At the HISS level, ScGaAl in Pmma shows a volume of 17.8 Å³ per atom.
According to EAM (force field), Pd₅Ag₃ in Cmmm (-0.8% uniaxial deformation along [010]) has a volume of 15.4 Å³ per atom.
According to hybrid DFT (HSE06), Na₃LuF₆ in R3 has a volume of 14.6 Å³ per atom.
According to DFT (r2SCAN), NiPtBi2 in P-3m1 has a volume of 21.1 Å³ per atom.
According to MACE-MPA-0 (machine-learned potential), CrCu₄ in C2/m has a volume of 11.9 Å³ per atom.
According to DFT-PBEsol, HfZrIn in P4/nmm has a volume of 22.4 Å³ per atom.
According to optB86b-vdW, CdPd₅As in P4/mmm has a volume of 16.2 Å³ per atom.
According to r2SCAN+rVV10, Hf₃BN₂ in Immm (-2.25% (001) biaxial strain) has a volume of 11.8 Å³ per atom.
According to optB86b-vdW, LiSr₂AuO₄ in P4/mmm has a volume of 14.0 Å³ per atom.
According to DFT-PBEsol, NbRuRhAl in P4mm has a volume of 14.3 Å³ per atom.
According to DFT-PBEsol, ZrPd₂Ga in Fm-3m has a volume of 16.2 Å³ per atom.
At the HISS level, CaAg3Ga2 in Cmmm (+1% biaxial strain in the (001) plane) shows a volume of 20.2 Å³ per atom.
At the rev-vdW-DF2 level, Sr2AuGe in Amm2 shows a volume of 29.9 Å³ per atom.
At the r2SCAN+D3(BJ)-ATM level, Lu3Bi2SbO6 in C2/m shows a volume of 17.2 Å³ per atom.
At the DFT-PBEsol level, In₃P₂As in Pmn2₁ shows a volume of 26.3 Å³ per atom.
At the TM level, LiZrSe₂ in P-3m1 (+0.75% uniaxial deformation along [0001]) shows a volume of 19.6 Å³ per atom.
At the DFT-PBEsol level, Si₅C in I-4m2 (+1.5% (001) biaxial strain) shows a volume of 16.6 Å³ per atom.
At the DFT (r2SCAN) level, W₂Ta in Cmmm shows a volume of 16.5 Å³ per atom.
At the vdW-DF3-opt2 level, SrZn2In in F-43m shows a volume of 22.9 Å³ per atom.
At the hybrid DFT (HSE06) level, Hf2ZrGa3 in Cmmm (+2.25% biaxial strain in the (001) plane) shows a volume of 18.9 Å³ per atom.
At the PET-MAD-S 1.6 (machine-learned potential) level, V₄GaSnC₂ in P-6m2 shows a volume of 12.6 Å³ per atom.
According to SCAN+rVV10, MgCd₂S₃ in Immm has a volume of 19.3 Å³ per atom.
At the vdW-DF3-opt2 level, Sr2BiSbO6 in R-3 shows a volume of 15.0 Å³ per atom.
At the SG4 level, Ca8Pd3Au in P422 shows a volume of 27.2 Å³ per atom.
At the optPBE-vdW level, SeOF2 in P1 shows a volume of 17.4 Å³ per atom. In the lab, SeOF2 (Pca21) shows a volume of 16.44 Å³/atom (diffraction).
At the r2SCAN+rVV10 level, ZrTi₂S₂Se₄ in C2/m shows a volume of 22.4 Å³ per atom.
According to DFT-PBEsol, MgCo5 in P-62m has a volume of 11.3 Å³ per atom.
At the vdW-DF3-opt1 level, V₂Nb₄C₃ in P-3m1 shows a volume of 12.9 Å³ per atom.
According to r2SCAN+rVV10, Zr₂CoSi₂ in C2/m (+0.8% uniaxial deformation along [010]) has a volume of 15.8 Å³ per atom.
At the hybrid DFT (HSE06) level, Be₃Zn₂SeTe₄ in R3m shows a volume of 23.8 Å³ per atom.
At the DFT (r2SCAN) level, Sc₄InGaN₆ in C2/m shows a volume of 11.3 Å³ per atom.
At the DFT-PBEsol level, tetragonal BaPbO3 in I4/mcm shows a volume of 15.6 Å³ per atom. Experiment gives BaPbO3 (C2/m) a volume of 15.47 Å³/atom (diffraction).